First-principles data

We ran r²SCAN on Ga9Rh3Ca2 (C2/c, monoclinic) and found that its average volume per atom is 17 Å^3/atom.
When Fe2S3 (Cc) is calculated with r2SCAN+rVV10, the average volume per atom is 21 Å^3/atom.
When Pd4Cu3Sb (P4/mmm) is calculated with r2SCAN+rVV10, the average volume per atom is 14 Å^3/atom.
We ran r2SCAN+rVV10 on Sc4PS2 (Cmcm) and found that its average volume per atom is 19 Å^3/atom.
We ran r2SCANh on Ti15Sr8Ba8GeO48 (I4mm, tetragonal) and found that its average volume per atom is 12 Å^3/atom.
In the lab, Mn2Zn4K2Si4O15 (Imm2) shows a volume of 13.65 Å³/atom (diffraction). When Mn2Zn4K2Si4O15 (Imm2, orthorhombic) is calculated with HSE, the average volume per atom is 14 Å^3/atom.
We ran HSE on Al4La2O9 (Pbam, orthorhombic) and found that its average volume per atom is 12 Å^3/atom.
When IrCo4 (I4/m, tetragonal) is calculated with r²SCAN, the average volume per atom is 12 Å^3/atom.
We ran r²SCAN on Ir3RuNb2 (Cmmm, orthorhombic) and found that its average volume per atom is 15 Å^3/atom.
We ran HSE on CaSiF6 (R-3) and found that its average volume per atom is 15 Å^3/atom.
We ran r2SCAN+rVV10 on HgRb4Se3 (Cc, monoclinic) and found that its average volume per atom is 37 Å^3/atom.
We ran r²SCAN on GdRhTe (P63mc) and found that its average volume per atom is 22 Å^3/atom.
We ran r2SCAN+rVV10 on InSbSe (Pm, monoclinic) and found that its average volume per atom is 33 Å^3/atom.
When MnW7Si16O48 (C2) is calculated with r2SCAN+U, the average volume per atom is 12 Å^3/atom.
We ran r2SCANh on WTi7Ca32N32 (P1, triclinic) and found that its average volume per atom is 16 Å^3/atom.
When NbIr5 (Cmmm) is calculated with r²SCAN, the average volume per atom is 15 Å^3/atom.